{"compound": "NiZrCl6", "space_group": "#34", "method": "r²SCAN+U", "shear elastic modulus [GPa]": 20, "Young's modulus E [GPa]": 48.9}
{"compound": "NbSe2Cl2", "space_group": "#2", "method": "HSE06", "theoretical E_gap [eV]": 1.88}
{"compound": "RbSbSe", "space_group": "#62", "method": "HSE06", "theoretical min. direct gap [eV]": 1.07}
{"compound": "Mn4FeCo3", "space_group": "#129", "method": "r²SCAN", "maximum local moment m_max [μB]": 3.42, "volume magnetization μ0M [T]": 0.00, "Fermi-level spin polarization magnitude [%]": 0.0, "energy change from FM to the most stable non-FM ordering [meV per magnetic atom]": -124}
{"compound": "RbKPtC2", "space_group": "#62", "method": "r²SCAN+rVV10", "theoretical min. direct gap [eV]": 1.16}
{"compound": "SrMn4Bi5", "space_group": "#187", "method": "r²SCAN", "formation enthalpy [eV/atom]": -0.20}
{"compound": "LiI", "space_group": "Fm-3m", "method": "r²SCAN+D4", "average volume per atom [Å3/atom]": 26.8, "experiment": "volume = 27.00 Å³/atom (diffraction)"}
{"compound": "SeO2", "space_group": "#26", "method": "r²SCAN+rVV10", "theoretical E_gap [eV]": 3.80}
{"compound": "LaPt3Si2", "space_group": "#191", "method": "r²SCAN", "average volume per atom [Å3/atom]": 17.8}
{"compound": "NaSi2N3", "space_group": "#36", "method": "r²SCAN", "formation enthalpy [eV/atom]": -1.22}
{"compound": "LiFeCl4", "space_group": "P21/c", "method": "r²SCAN+U+rVV10", "maximum altermagnetic spin splitting [eV]": 0.20, "mean altermagnetic spin-splitting energy ⟨ΔE⟩ [eV]": 0.034, "stabilization energy of the best altermagnetic state over the best non-altermagnetic state [meV per magnetic atom]": 0.0}
{"compound": "monoclinic V6C5", "space_group": "#12", "method": "GGA-PBE", "B0 [GPa]": 236}
{"compound": "Ag3P3H4", "space_group": "#15", "method": "r²SCAN", "formation enthalpy [eV/atom]": 0.04}
{"compound": "kalsilite KAlSiO4", "space_group": "#159", "method": "GGA-PBE", "ρ [g/cm3]": 2.51, "E_compound − E_competing phases [meV atom⁻¹]": -43, "crystal binding energy relative to isolated atoms [eV/atom]": 5.82, "experiment": "KAlSiO4 (phase not stated): density = 2.59 g/cm³"}
{"compound": "LiMnWCl6", "space_group": "P312", "method": "r²SCAN", "remark": "the magnetic order is undecided", "net magnetic moment μ [μ_B/atom]": 0.00}
{"compound": "Ba2Cd3Bi4", "space_group": "#64", "method": "r²SCAN", "average volume per atom [Å3/atom]": 32.3}
{"compound": "Sc2Rh3Ir3B", "space_group": "#160", "method": "r²SCAN", "formation enthalpy [eV/atom]": -0.82}
{"compound": "TmLuAu2", "space_group": "#225", "method": "GGA-PBE", "ρ [g/cm3]": 13.77, "E_compound − E_competing phases [meV atom⁻¹]": 10, "Fermi-level density of states [per eV per atom]": 0.49}
{"compound": "Ca2Fe2O5", "space_group": "#99", "method": "r²SCAN+U", "maximum local moment m_max [μB]": 3.72, "volume magnetization μ0M [T]": 0.00, "energy change from FM to the most stable non-FM ordering [meV per magnetic atom]": -337.3, "experiment": "Ca2Fe2O5 (Pnma): ordered moment = 4.5 μB (for Fe, 4.2 K)"}
{"compound": "Cs2AgMgF6", "space_group": "P4/mmm", "method": "r²SCAN", "maximum local moment m_max [μB]": 0.30, "volume magnetization μ0M [T]": 0.00, "energy change from FM to the most stable non-FM ordering [meV per magnetic atom]": -19}
{"compound": "Sr2CrTcO6", "space_group": "#87", "method": "r²SCAN linear response, Monte Carlo", "Curie temperature from linear response [K]": 566}
{"compound": "TaB", "space_group": "#141", "method": "GGA-PBE", "shear elastic modulus [GPa]": 200.8, "Young's modulus E [GPa]": 489}
{"compound": "Ca2Ge", "space_group": "#62", "method": "r²SCAN", "average volume per atom [Å3/atom]": 27.7, "experiment": "Ca2Ge (P63mc): volume = 31.39 Å³/atom (diffraction)"}
{"compound": "CdPtO3", "space_group": "#182", "method": "HSE06", "average volume per atom [Å3/atom]": 13.4}